We ran r2SCAN+U on Rb2CaVF6 (Fm-3m) and found that its Rb-site V_zz is 0.00 ×10²¹ V/m², its Ca-site V_zz is 0.00 ×10²¹ V/m², its V-site V_zz is 0.00 ×10²¹ V/m², its F-site V_zz is 3.92 ×10²¹ V/m² and its η_Q(F) is 0.00.
We ran DFT (r2SCAN) on Hf4AgAu (P4/mmm) and found that its absorption cross section per unit volume of a small sphere in water from 400 to 700 nm is 12 μm²/μm³ and its absorption cross section per unit volume of a small sphere in water from 700 to 1350 nm is 4.8 μm²/μm³.
We ran DFT (r2SCAN) on Mg2Pd3Bi2 (R3m) and found that its computed energy gap is 0.00 eV.
We ran r2SCAN+rVV10 on CsZnIn2Br5 (I4/mcm) and found that its volume is 32.3 Å^3/atom.
We ran DFT (r2SCAN) on Y3Sc (Pmmn) and found that its Sc local moment is 0.59 Bohr magnetons.
When Ba2Pt3InGa4 (P-4m2) is calculated with DFT (r2SCAN), the C11 is 109 GPa, the C12 is 62.9 GPa, the C13 is 71.8 GPa, the C33 is 113 GPa, the C44 is 34.4 GPa and the C66 is 7.6 GPa.
We ran DFT (r2SCAN) on Pd8GaBi2 (C2/m) and found that its absorption cross section per unit volume of a small sphere in water from 400 to 700 nm is 19 μm²/μm³ and its absorption cross section per unit volume of a small sphere in water from 700 to 1350 nm is 4.4 μm²/μm³.
When RbMgMnBr5 (C2/c) is calculated with r2SCAN+U+rVV10, the largest spin magnetic moment in an atom-centered sphere is 4.43 Bohr magnetons.
We ran r2SCAN+U on Na2Cu(OH)4 (Pna2_1) and found that its O–H nearest-neighbor distance is 0.96 Å, its Cu–O nearest-neighbor distance is 1.95 Å and its Na–O nearest-neighbor distance is 2.26 Å.
We ran DFT (r2SCAN) on PdCu2Au2Zn2 (C2/m) and found that its formation energy per atom is -0.20 eV atom⁻¹.
We ran r2SCAN+rVV10 on C40H20F8N4O8 (P-1) and found that its Bader partial charge averaged over C sites is 0.41 e, its Bader partial charge averaged over H sites is 0.21 e, its Bader partial charge averaged over O sites is -1.24 e, its Bader partial charge averaged over N sites is -1.33 e and its Bader partial charge averaged over F sites is -0.68 e.
We ran r2SCAN+rVV10 on HoYSe2Br2 (Pmm2) and found that its electron effective mass is 1.00 m0.
We ran hybrid DFT (HSE06) on MnB2I8 (C2/m) and found that its computed energy gap is 3.12 eV.
We ran r2SCAN+rVV10 on C11H12ClNO4S (P-1) and found that its electron density-of-states effective mass is 5.7 m0, its conduction band effective density of states N_c at 300 K is 3.4e+20 per cm³, its spacing of the two lowest CBs is 0.21 eV, its effective hole mass for density of states calculations is 16 m0, its effective density of states in the valence band at 300 K is 1.7e+21 per cm³ and its energy separation between the two highest valence bands is 0.18 eV.
We ran DFT (r2SCAN) on Ag2AlBO4 (I-4) and found that its K_0 is 159 GPa.
We ran DFT (r2SCAN) on Ce2PaS6 (Immm) and found that its plasma frequency is 0.72 eV, its √⟨v_F²⟩ is 0.85 ×10⁵ m/s, its resistivity–mean free path product (ρλ) is 84.3 ×10⁻¹⁶ Ω m², its ω_p,min is 0.03 eV, its highest plasma frequency ω_p in any direction is 1.06 eV and its ρ × λ (best axis) is 39.3 ×10⁻¹⁶ Ω m².
When CoAs (MnP-type orthorhombic, Pnma) is measured, the bulk modulus is 123 GPa (high-pressure diffraction). When NiAs-type CoAs is calculated with DFT (r2SCAN), the logarithmic derivative of the magnetic moment with respect to volume is 11.0 and the incompressibility K is 145 GPa.
We ran r2SCAN+rVV10 on CsPdTe (C2/m) and found that its formation energy per atom is -0.81 eV atom⁻¹.
When In10GaSn4 (I4/m) is calculated with DFT (r2SCAN), the In–Ga nearest-neighbor distance is 2.94 Å and the In–Sn nearest-neighbor distance is 3.09 Å.
When MgZr2Rh5B2 (P4/mbm) is calculated with DFT (r2SCAN), the R(450 nm) is 46 %, the R(550 nm) is 50 %, the R(633 nm) is 55 % and the R(650 nm) is 56 %.
We ran r2SCAN+rVV10 on Cs2La2PaS6 (C2/m) and found that its ΔE to next VB (same spin) is 2.25 eV and its absolute VBM↑–VBM↓ separation is 2.30 eV.
When TlCuMnBr6 (P312) is calculated with hybrid DFT (HSE06), the computed energy gap is 0.00 eV.
We ran DFT (r2SCAN) on Eu2H3Cl (P-3m1) and found that its net spin moment is 2.33 μB per atom.
When Au6SiBi2 (Fm-3m) is calculated with DFT (r2SCAN), the Au 5d projected DOS at the Fermi level (states/eV per Au atom) is 0.10, the Si 3p projected DOS at the Fermi level (states/eV per Si atom) is 0.38, the Bi 6s projected DOS at the Fermi level (states/eV per Bi atom) is 0.007 and the Bi 6p projected DOS at the Fermi level (states/eV per Bi atom) is 0.71.
We ran DFT (r2SCAN) on Hf4PdPt (P4/mmm) and found that its K_0 is 151 GPa.
In the lab, Bi2CuO4 (kusachiite, P4/ncc) shows a density of 8.5 g/cm³. When Bi2CuO4 (I4/mmm) is calculated with DFT (r2SCAN), the E_hull is 115 meV atom⁻¹, the cohesive energy (E_coh) is 3.88 eV atom⁻¹, the theoretical density is 9.44 g/cc and the formation enthalpy with spin-orbit coupling is -0.905 eV atom⁻¹.
We ran DFT (r2SCAN) on Ca2Pd4Sn3Sb (P-4m2) and found that its 5s-projected electron count per Sb site in the occupied bands is 1.7, its DOS-weighted average of E − E_F over occupied Sb 5s states is -9.77 eV, its 5p-projected electron count per Sb site in the occupied bands is 3.6 and its DOS-weighted average of E − E_F over occupied Sb 5p states is -3.56 eV.
We ran DFT (r2SCAN) on VCoIrZn (F-43m) and found that its size of the spin moment per cobalt atom with spin-orbit interaction included is 1.60 Bohr magnetons.
We ran r2SCAN + SOC on V4WFe5 (P4/mmm) and found that its MAE/V is 0.56 MJ/m³, its magnetocrystalline energy is 0.050 meV per magnetic atom, its anisotropy field B_a is 2.8 T, its hardness parameter κ is 1.68, its upper limit of the energy product is 50 kJ/m³ and its spin-only saturation magnetization μ₀M_s is 0.50 T.
We ran DFT (r2SCAN) on Y6CoRh2 (P2_1/c) and found that its volume is 25.4 Å^3/atom.
When NaTlHfF6 (P-31c) is calculated with DFT (r2SCAN), the volume is 18.7 Å^3/atom.
We ran r2SCAN+rVV10 on Sr2LaAgTe4 (P2/m) and found that its electron effective mass is 0.45 m0.